At the r2SCAN+D3(BJ)+SOC level, Sc3ZrCu2 [P4/mmm] shows a volume of 18.8 Å³ per atom.
In experiments on unstrained WS2 (R3m), the volume is 17.74 Å³/atom (diffraction). According to PET-MAD-S 1.6+D3(BJ) (machine-learned potential), 3R-tungsten disulfide (biaxially strained by +1.2% in the (0001) plane) has a volume of 18.2 Å³ per atom.
According to CHGNet 0.3.0 (machine-learned potential), tetragonal Be₂SSe [P-4m2] (ε_[110] = -0.8%, uniaxial) has a volume of 15.9 Å³ per atom.
Experiment gives Sr2Nb2O7 (Cmc21) a volume of 13.58 Å³/atom (diffraction). According to PBEsol, layered perovskite strontium pyroniobate [Cmc2₁] has a volume of 13.7 Å³ per atom.
As measured, ZrMo2O8 (Pmn21) has a volume of 17.87 Å³/atom (diffraction). At the r2SCAN+SOC level, orthorhombic zirconium molybdate shows a volume of 18.1 Å³ per atom.
According to PBEsol, Cu2InGaO4 [P2/m] has a volume of 12.3 Å³ per atom.
According to Stillinger-Weber (force field), monoclinic CdZn₂HgSeTe₃ [Cm] has a volume of 29.4 Å³ per atom.
According to r2SCAN+rVV10, trigonal SrPbCu₂O₂S₂ [P3m1] has a volume of 18.0 Å³ per atom.
In the lab, SbNbO4 (Pna21) shows a volume of 13.47 Å³/atom (diffraction). At the MS-B86bl level, tetragonal SbNbO₄ [I4₁/a] shows a volume of 12.9 Å³ per atom.
According to HISS, monoclinic Mg₂CdSc₆In₃ intermetallic [C2/m] (biaxially strained by +2.4% in the (100) plane) has a volume of 23.1 Å³ per atom.
Measurements on La3Sn (Pm-3m) find a volume of 33.65 Å³/atom (diffraction). According to PET-OMAD-S (machine-learned potential), La3Sn [Pm-3m] has a volume of 30.2 Å³ per atom.
At the HISS level, trigonal PbRuTeO₆ [P312] (biaxially strained by +2% in the (0001) plane) shows a volume of 14.3 Å³ per atom.
At the PBEsol level, monoclinic AlSiAs [Cm] shows a volume of 22.0 Å³ per atom.
At the r²SCAN level, trigonal MgZn₃S₃Te [P3m1] shows a volume of 22.5 Å³ per atom.
According to MS-PBEl, Nb3Ru [Immm] has a volume of 16.7 Å³ per atom.
According to rigid-ion Morse (force field), SrMg2O3 [Immm] has a volume of 12.4 Å³ per atom.
At the rVV10 level, monoclinic hafnium tin sulfide HfSnS₄ [C2/m] (remark: doubtful: it relaxed to a cell whose proportions differ from the given one's by over 8%) shows a volume of 23.7 Å³ per atom.
According to r²SCAN, Hf3SeS2 [Cmcm] has a volume of 17.7 Å³ per atom.
According to vdW-DF3-opt2, orthorhombic titanium tungsten nitride Ti₃WN₂ [Imma] has a volume of 12.2 Å³ per atom.
At the r²SCAN level, Co2AlSi2 [P-3m1] (+3% biaxial strain in the (0001) plane) shows a volume of 12.6 Å³ per atom.
At the PET-OMAD-S (machine-learned potential) level, rhombohedral In₂Al₅As₄P₃ [R3m] (biaxially strained by +0.5% in the (0001) plane) shows a volume of 23.4 Å³ per atom.
At the r²SCAN level, BaPdInSn [R3m] shows a volume of 29.5 Å³ per atom.
According to vdW-DF-cx, HfPdAgIn [F-43m] has a volume of 17.8 Å³ per atom.
Experimentally, unstrained TaS2 (Fmm2) has a volume of 35.06 Å³/atom (diffraction). According to rVV10, 4Hb-tantalum disulfide (biaxially strained by +0.5% in the (0001) plane) has a volume of 19.9 Å³ per atom.